Calculations on ordered AlP₀.₂₅As₀.₇₅ in P-43m, no. 215 (+1% uniaxial strain along [001]) with r²SCAN yield an E_strained − E_unstrained of 0.582 meV atom⁻¹ and a uniaxial stress (tension positive) of 0.858 GPa.

Calculations on TaCr2MoN4 in Pmm2 with GGA-PBEsol yield a cell volume per atom of 9.1 Å^3/atom.

Calculations on ZnSnO₂ in P2₁/m, no. 11 with HSE yield a calculated E_g of 2.14 eV.

Calculations on GaB₅N₅P in P3m1, no. 156 with r²SCAN+rVV10 yield a unit cell dimension a of 2.606 Å, a unit-cell edge length c of 18.89 Å, a ρ of 3.360 g/cm^3 and a mean nearest-neighbour (NN) spacing of 1.625 Å.

Calculations on ordered Ge₀.₂₅Si₀.₇₅ in P-4m2, no. 115 (-3% biaxial strain in the (100) plane) with GGA-PBE yield an E_strained − E_unstrained of 23.22 meV atom⁻¹ and a mean biaxial stress (tension positive) of -5.953 GPa.

With GGA-PBE, we obtain for CoFe in Imma a density of states within about 0.4 eV of the Fermi energy of 1.355 states/eV per atom, a spin polarization around the Fermi energy of -11.23 % and a maximum spin magnetic moment on a single atom of 2.307 μB. In experiments on CoFe (Pm-3m), the ordered moment is 2.9 μB (for Fe).

With GGA-PBEsol, we obtain for cubic perovskite barium stannate a cell volume per atom of 14.1 Å^3/atom. Experiment gives it a volume of 13.87 Å³/atom (diffraction).

With GGA-PBEsol, we obtain for Zr₂CN in R-3m, no. 166 (-0.75% biaxial strain in the (0001) plane) a unit cell dimension a of 3.239 Å, a unit-cell edge length c of 16.08 Å, a ρ of 7.109 g/cm^3, a mean nearest-neighbour (NN) spacing of 2.297 Å, a minimum first-shell coordination distance d_min of C of 2.294 Å and a maximum first-shell C–neighbour separation r_max of 2.294 Å.

With GFN1-xTB (tight binding), we obtain for SnSi2 in P3m1 a C44 of 25.39 GPa.

Calculations on ordered Zn₀.₅Hg₀.₅S in P-4m2, no. 115 (-0.75% uniaxial strain along [100]) with GGA-PBEsol yield an E_strained − E_unstrained of 0.290 meV atom⁻¹ and a uniaxial stress (tension positive) of -0.466 GPa.

Calculations on TiZrN₂O in Cm, no. 8 (+1.6% uniaxial strain along [100], other dimensions held) with GGA-PBEsol yield a calculated lowest direct bandgap of 1.500 eV.

Calculations on Ti4Ge3C in Pm with GGA-PBEsol yield an E_form of -0.26 eV per atom.